Computed values

When Sr4AuHg3 [No. 25] is calculated with HSE12, the calculated band gap is 0.00 eV.

We ran MACE-MPA-0 (machine-learned potential) on Y2HfN2S2 [No. 139] (remark: without LO-TO splitting) and found that its highest zone-center phonon frequency is 672 cm-1.

We ran HISS+SOC on Ti3TaIn2C2 [No. 156] and found that its calculated band gap is 0.00 eV.

We ran SCAN on C10H24N2NiO6 [No. 5] and found that its largest spin moment on one atom is 1.682 μB.

We ran r2SCAN on Ru4IrRhSi2 [No. 115] and found that its volume is 13.7 Å³/atom.

We ran HSE06 on SrTa2O6 [P-31m] (+2.4% biaxial strain in the (10-10) plane) and found that its volume is 15.0 Å³/atom. In experiments on unstrained SrTa2O6 (Pnma), the volume is 13.12 Å³/atom (diffraction).

When Sc3RhNi2Ge3 [Amm2] (+2.25% shear strain between [001] and [010]) is calculated with r2SCAN, the density of states within about 0.2 eV of the Fermi level is 0.462 states/eV per atom, the energy relative to the unstrained cell is 1.953 meV/atom and the shear stress is 1.774 GPa.

When LiHfRhGe [No. 216] is calculated with WC, the lowest optical phonon at the zone centre (negative if imaginary) is 169.1 cm⁻¹.

We ran GFN1-xTB (tight binding) on titanium disulphide [No. 205] and found that its volume is 16.5 Å³/atom. Experimentally, TiS2 (C2/m) has a volume of 39.12 Å³/atom (diffraction).

When ordered Hg0.4Zn0.6S0.8Se0.2 [No. 119] is calculated with r2SCAN, the hole mass (harmonic mean over directions) is 0.257 m_e.

We ran r2SCAN on CuHg2GaSe3S [No. 8] (ordered, space group Cm, 50% unlike pairs) and found that its formation energy is -0.41 eV/atom.

When Cu4AgAl5 [No. 123] (under uniaxial strain of -1.2% in the [110] direction) is calculated with PBEsol, the volume is 13.6 Å³/atom.

When ordered Mg0.5Hg0.5S0.25Se0.75 [No. 156] is calculated with MACE-MPA-0 (machine-learned potential), the bulk modulus is 42 GPa.

We ran PET-OMat-S (machine-learned potential) on Sc9In2GaN3 [P-3m1] and found that its formation energy is -1.16 eV/atom.

We ran LAK on PtNiSi2 [Pm] (+1.6% biaxial strain in the (001) plane) and found that its density of states within about 0.4 eV of the Fermi level is 0.260 states/eV per atom.

When CoPd2IrGe8 [C2] (at 6 GPa) is calculated with LDA, the volume is 15.3 Å³/atom.

We ran MACE-MPA-0 (machine-learned potential) on Hf2Ni3Si4 [No. 164] and found that its lowest optical phonon at the zone centre (negative if imaginary) is 46.89 cm⁻¹.

When Lu6TeO12 [R-3] (on the lattice of Bi6TeO12) is calculated with MS2, the hole mass (harmonic mean over directions) is 4.093 m_e.

We ran mBEEF on Ca2Ti2SnO8 [No. 12] (remark: doubtful) and found that its mean electron effective mass is 2.21 m_e.

When MgFePd6 [No. 123] (biaxial ε_∥ = +1%, (001) plane) is calculated with PBEsol, the density of states within about 0.2 eV of the Fermi level is 0.897 states/eV per atom, the spin polarisation near the Fermi level is -7.63 %, the largest spin moment on one atom is 3.187 μB, the magnetocrystalline anisotropy (positive for an easy axis) is -0.013 meV/atom, the magnetocrystalline anisotropy per volume (positive for an easy axis) is -0.140 MJ/m³ and the orbital moment of the most magnetic element is 0.058 μB.

When Ti2Zr2CN3 [No. 166] is calculated with r2SCAN, the density is 6.233 g/cm³, the mean distance to the nearest neighbour is 2.210 Å, the lattice constant a is 3.160 Å, the lattice constant c is 30.69 Å and the mean distance from the Ti site to its 6 nearest neighbours is 2.174 Å.

When spinel CoNi2O4 [Fd-3m] is calculated with PBEsol (remark: doubtful), the formation energy is -0.97 eV/atom.

We ran PBEsol on Pd2AuTe6 [No. 162] (biaxial ε_∥ = +1.2%, (0001) plane) and found that its calculated band gap is 0.00 eV.

When Zn4AlGaO7 [No. 194] (biaxial ε_∥ = -1.5%, (0001) plane) is calculated with HSE06, the calculated smallest direct gap is 2.994 eV.